Computed values

Crystal; Symmetry; Case; experimental value; Functional; Remark; Result
amorphous indium gallium zinc oxide with an atomic ratio of In:Ga:Zn = 2:3:1; -; "Zn atom (bonded to 4 O; 3.44 Å from the defect) at an O vacancy (charge +2; the missing O was bonded to 1 In and 2 Ga; nearest metals In at 2.2 Å, Ga at 2.2 Å, Ga at 2.3 Å, In at 3.4 Å and Zn at 3.4 Å)"; -; LAK on r2SCAN geometries; "such values missed their lab check; a learned potential made the glass"; ⁶⁷Zn NQCC (C_Q) 14.2 MHz
Hf9Ni11; I4/m; -; a = 9.801, c = 6.532 Å (polycrystal, powder XRD); r2SCAN meta-GGA; -; "lattice parameter along the a axis 9.808 Å; unit-cell parameter c 6.385 Å"
β-trisilicon tetranitride; -; nitrogen interstitial (N_i), charge -1, on the N site with 3 Si at 1.73 to 1.74 Å, atom: N with 3 Si at 1.67 to 1.74 Å, 2.3 Å from the defect; -; r2SCAN ΔSCF; such values missed their lab check; "N 1s binding energy shift with respect to the corresponding site in the pristine bulk -1.05 eV; N 1s core-level binding energy shift relative to the average over N sites in the perfect crystal -1.35 eV; initial-state contribution to the N 1s core-level shift relative to the same site in the perfect crystal -1.06 eV; final-state relaxation contribution to the N 1s BE shift from the perfect-lattice value at the same site 0.01 eV"
NiSi; Pnma; Ni on Si's site paired with one Si vacancy; -; r2SCAN meta-GGA; "this method missed its lab check on diffusion in compounds; its lowest form is Ni vacancy plus 2 × Ni on Si's site; a lower path may exist; uses lower magnetic states in which it wasn't relaxed"; "migration barrier along the a axis 1.45 eV; activation energy for diffusion along a (formation + migration), stoichiometric crystal at 300 °C 4.75 eV; diffusion barrier along [100] with the lowest metastable state along the pathway as the energy zero 1.32 eV; saddle-point energy relative to the unreconstructed defect, along a 1.38 eV; migration barrier along c 1.56 eV; activation enthalpy for diffusion parallel to c, ΔHf + ΔHm, at stoichiometry and 300 °C 4.86 eV"
wurtzite AlN; P63mc; interstitial O, charge +1, 1 unpaired electron; -; DFT (PBEsol); -; "O self-force constant along the softest principal axis 3.0 eV/Å²; on-site IFC of O (intermediate axis) 20.5 eV/Å²; on-site IFC of O (stiffest axis) 37.4 eV/Å²"
bare Si(100), with buckled dimers (p(2×2)) versus amorphous Si2N2O with 1.7 NH2, 3.4 OH and 3.4 NH per nm²; -; initial uptake of SiH3Cl with no inhibitor, precursor supplied at 10 Pa; -; transition-state theory on HSE06-D3(BJ)//r2SCAN+rVV10 (no better than guessing on published processes); "r2SCAN+rVV10 missed its lab check on sticking probabilities; first steps on ideal surfaces, not a film's selectivity; one patch of a glass that a learned potential made; the slab has a lower form; this approach missed its lab check on selectivity"; "log₁₀ of the uptake rate on bare Si relative to that on Si2N2O (T = 400 °C) 4.7; log₁₀ of the uptake rate on bare Si relative to that on Si2N2O (T = 500 °C) 4.1; log₁₀ of the uptake rate on bare Si relative to that on Si2N2O (T = 600 °C) 3.2"
GaMe3 adsorbed on bare amorphous InGaZnO4; -; coverage 0.86 per nm², reacted: split into GaC2H6 (on O) and CH3 (on Ga), 1 Ga-C bond opened; -; ωB97M-V//r2SCAN+rVV10; "not checked against measurements; one small patch, and a learned potential made the glass; other products may be lower"; adsorption energy of the reacted state relative to the gas-phase molecule (negative if exothermic) -2.75 eV
gaseous PdI2; -; name: palladium diiodide; -; B2GP-PLYP-D3(BJ)//ωB97X-D3(BJ); "not checked against measurements; probably a little low, as the bonds to iodine come out too short"; "vertical electron affinity (VEA) 2.24 eV; VDE (anion) 4.10 eV"
3C-carborundum; F-43m; bromine substitutional on carbon (Br_C); -; r2SCAN with HSE06 band edges + a hydrogenic model with r2SCAN's band mass; -; "(0/+) charge transition level above the VBM 2.19 eV; (0/+) charge transition level below the CBM 0.04 eV"
GaN (0001) face covered with adsorbed hydrogen; -; neutral Si atom on Ga's site, 0.75 ML H coverage, 1.05 nm² surface cell; -; r2SCAN+rVV10; "the polar slab has an unscreened field; the reference has a trapped carrier, so it depends on that one's depth"; "mean length of the Si atom's bonds to the host (in the top atomic layer (a covered site)) 1.78 Å; mean length of the Si atom's bonds to the host (in the top atomic layer (a threefold site)) 1.78 Å; average Si–host bond length for Si in the third atomic layer 1.77 Å; mean length of the Si atom's bonds to the host (in the fifth atomic layer) 1.78 Å"
the reaction CHCHCHCHC* + O* → CCHCHCHC* + OH* on Ir(111); -; -; -; rev-vdW-DF2; not checked against measurements; reaction energy at infinite separation of the adsorbed species 0.09 eV
ligand exchange between [SiO2(OH)2]²⁻ and C2H6O2 in water (yielding [SiO2(C2H5O2)(OH)]²⁻ + H2O); -; ligand, in any protonation state: ethylene glycol; -; DLPNO-CCSD(T)/CBS//B3LYP-D4 plus ωB97M-V/SMD solvation with no outer waters; not checked against measurements, and ωB97M-V/SMD's mean absolute error on binding constants is 8.1 log units; decimal logarithm of the equilibrium constant K at 25 °C 1.4